Calculated properties

crystal  space group  system  functional  remark  result  lab value
HgN4H8Cl2  C2/m, no. 12  -  r²SCAN  -  onset energy of strong light absorption (abs. coeff. 10/μm) 4.666 eV; reflectivity R(λ = 589 nm) 9.253 %; n at 589 nm 1.874; 589 nm extinction coefficient 0.000; n at 193 nm 1.580; 193 nm extinction coefficient 1.117  -
Ba2Sc2O5  P4/mmm, no. 123  at 20 GPa  HSE06  -  calculated smallest direct gap 3.137 eV; Hill shear modulus 67.66 GPa; Hill-averaged Young's modulus 181.8 GPa; elastic tensor component C11 297.0 GPa; elastic tensor component C12 225.0 GPa; elastic tensor component C13 131.3 GPa  -
Sr2Ca3Ir2  C2/m  -  GGA-PBEsol  -  bulk modulus B0 38 GPa  -
MgPbSSe  R3m  -1.2% uniaxial strain along [0001]  PET-OMat-S (machine-learned potential)  -  cell volume per atom 23.7 Å3/atom  -
BaRhSbO6  P-31c  -  MACE-MPA-0 (machine-learned potential)  -  bulk modulus B0 79 GPa  -
Sc2FeAlC  P4/mmm, no. 123  -  HSE06  -  lowest zone-center optical phonon frequency (negative if imaginary) 95.88 cm⁻¹  -
Si2SO3  C2, no. 5  C2 order with 38% unlike pairs  HSE06  -  mass per unit volume 2.331 g/cm^3; average distance from each atom to its closest neighbor 1.692 Å; cell length a 9.292 Å; b lattice parameter 5.248 Å; c-axis length 8.846 Å; conventional unit-cell parameter β 115.8 °  -
Ti2Pt3S4Se6  P3m1, no. 156  -  r²SCAN+D3(BJ)  -  cell volume per atom 20.7 Å3/atom  -
C4H12F4O2Se2Sn2  P-1, no. 2  at 2 GPa  rVV10  -  cell volume per atom 10.8 Å3/atom  -
YIr3Si2  P6/mmm, no. 191  -  r²SCAN  -  mass per unit volume 12.39 g/cm^3; average distance from each atom to its closest neighbor 2.554 Å; cell length a 5.526 Å; c-axis length 3.657 Å; average distance from the Ir site to its 4 nearest neighbors 2.427 Å  -
Mg2Zr2NiPdIn2  P-4m2  -  GGA-PBEsol  -  cell volume per atom 18.4 Å3/atom  -
Lu2CCl2  R-3m, no. 166  -  PET-MAD-S 1.6+D3(BJ) (machine-learned potential)  -  cell volume per atom 20.0 Å3/atom  -
Ta2Cr2AlC3  P6_3/mmc, no. 194  -0.5% biaxial strain in the (0001) plane  GGA-PBEsol  -  cell volume per atom 11.2 Å3/atom  -
CaLu2TiP4  P2/m, no. 10  -  r²SCAN  -  mass per unit volume 5.780 g/cm^3; average distance from each atom to its closest neighbor 2.664 Å; cell length a 6.612 Å; b lattice parameter 3.840 Å; c-axis length 6.720 Å; conventional unit-cell parameter β 108.9 °  -
Fe8Co3Pt2Ni3  Amm2, no. 38  +1.6% biaxial strain in the (100) plane  GGA-PBEsol  -  cell length a 2.556 Å; b lattice parameter 5.211 Å; c-axis length 28.24 Å; mass per unit volume 10.51 g/cm^3; average distance from each atom to its closest neighbor 2.505 Å; shortest center-to-vertex distance in the Co coordination polyhedron 2.462 Å  -
Ag3SO4F  P-43m  -1.2% biaxial strain in the (001) plane  r²SCAN  -  hole effective mass (harmonic mean over directions) 1.357 m_e; E_strain 0.517 meV per atom; ⟨σ∥⟩ (tension positive) -0.427 GPa  -
RuS2  P4_2/mnm, no. 136  -  OFR2  -  cell volume per atom 17.2 Å3/atom  RuS2 (Pa-3): volume 14.72 Å³/atom (diffraction)
BiNbSe4  Pnna, no. 52  -  HLE16  -  calculated electronic band gap 0.00 eV  -
C10H14MgN4O8  P-1, no. 2  at 2 GPa  r²SCAN+D3(BJ)  -  cell volume per atom 8.3 Å3/atom  C10H14MgN4O8 (P-1) at ambient pressure: volume 9.69 Å³/atom (293 K, diffraction)
In2STe2  Imm2, no. 44  -  r²SCAN  -  formation enthalpy -0.52 eV per atom  -
C4H8N2O2Se  P-1  -1.5% uniaxial strain along [010]  rVV10  doubtful  me* 3.40 m_e  -
C4H3OsO4P  Cc, no. 9  -  HSE06+D3  -  average distance from the Os site to its 4 nearest neighbors 1.924 Å  -
CO2  Cmce, no. 64  at 0.5 GPa  r²SCAN+D3(BJ)  doubtful  cell volume per atom 13.3 Å3/atom  CO2 (Pa-3) at ambient pressure: volume 14.82 Å³/atom (150 K, diffraction)
HgZn4S2Te3  R3m, no. 160  -0.5% biaxial strain in the (0001) plane  r²SCAN  -  cell volume per atom 25.9 Å3/atom  -